DFT results

ordered Zr0.5Ti0.5Nb2Si6 (P2) by r²SCAN -> density 5.295 g/cm³, mean distance to the nearest neighbour 2.568 Å, lattice constant a 4.808 Å, lattice constant b 6.625 Å, lattice constant c 8.346 Å, β of the conventional cell 90.08 °
Si2CN4 (Aea2), +2.4% biaxial strain in the (001) plane by GGA-PBE -> volume 14 Å³/atom
Na2AlBC2 (P-6m2) by LDA (remark: doubtful; without LO-TO splitting) -> highest zone-center phonon 996 cm-1
rock-salt indium nitride by GGA-PBEsol (remark: doubtful) -> mean distance to the nearest neighbour 2.325 Å, mean distance from the In site to its 6 nearest neighbours 2.325 Å
NaCl (Fm-3m), on the lattice of NaBr by PBE+D3(BJ) -> mean electronic relative permittivity 2.398, long-wavelength refractive index (mean over directions) 1.548, birefringence (extraordinary less ordinary index) 0.000 [experimental value: unstrained NaCl (NaCl type, Fm-3m): electronic permittivity 2.3; unstrained NaCl (halite, cubic, Fm-3m): refractive index 1.544 (at 589 nm)]
EuGaO3 (C2/m), +1.6% strain applied along the [100] axis by GGA-PBEsol -> volume 14 Å³/atom
zinc-blende gallium arsenide (F-43m), +4.5% strain applied along the [110] axis by LDA -> volume 23 Å³/atom [experimental value: unstrained GaAs (F-43m): volume 22.59 Å³/atom (diffraction)]
ordered Cd0.5Zn0.5Se0.5Te0.5 (P3m1) by SevenNet-0 (machine-learned potential) -> volume 30 Å³/atom
Ga3PAs2 (Imm2), uniaxial [001] strain of -2.25%, laterally clamped by GFN1-xTB (tight binding) -> energy relative to the unstrained cell 3.399 meV/atom, uniaxial stress, positive in tension -2.073 GPa
WRe2S3Se3, 2D sheet, biaxially strained in plane by +2% by HSE06@PBE -> computed smallest direct gap 1.084 eV
ordered AsSbS1.5TeSe0.5, 2D sheet by AM05 -> electron effective mass 0.27 m_e
Li2BiNbO6 (R3) by LDA -> computed smallest direct gap 1.671 eV
BaScInSi2 (Cmmm), ε_biax = +1.2% in the (001) plane by GGA-PBE -> volume 25 Å³/atom
enargite-type copper selenophosphate, ε_biax = -0.5% in the (100) plane by GGA-PBEsol -> energy relative to the unstrained cell 0.433 meV/atom, mean in-plane stress, positive in tension -0.638 GPa
ordered SnS0.2Te0.8 (I4/mmm), ε_biax = -0.5% in the (001) plane by GGA-PBE -> strain normal to the (001) plane 0.050 %
Ba2SbNbO6 (Amm2) by MACE-MPA-0 (machine-learned potential) -> lowest optical phonon at the zone centre (negative if imaginary) -74.25 cm⁻¹
Ge3SSeTe (P3m1) by SevenNet-l3i5 (machine-learned potential) (remark: doubtful: it relaxed to a cell whose proportions differ from the given one's by over 8%) -> formation energy -0.2 eV/atom
AlBN2 (Pmm2) by TPSS -> hole mass (harmonic mean over directions) 1.653 m_e
ordered Al0.5In0.5As (P-3m1), under 3 GPa by optB88-vdW -> density of states within about 0.2 eV of the Fermi level 0.454 states/eV per atom
H2TaNbO6 (R-3) by LDA (remark: doubtful: it includes the strain energy of another functional's geometry) -> formation energy -2.3 eV/atom
Ta2CrMoP4 (P3m1) by r²SCAN -> density 9.025 g/cm³, mean distance to the nearest neighbour 2.438 Å, lattice constant a 3.252 Å, lattice constant c 12.73 Å, mean distance from the Cr site to its 6 nearest neighbours 2.343 Å
MgBi2TiO6 (R-3) by GGA-PBEsol (remark: doubtful) -> electron effective mass 1.03 m_e
Co4Cd8C (Fd-3m) by GGA-PBE -> largest spin moment on one atom 0.420 μB
ZrNbN2 (P-6m2) by r²SCAN -> density of states within about 0.2 eV of the Fermi level 0.382 states/eV per atom, mean Fermi velocity 4.225 10⁵ m/s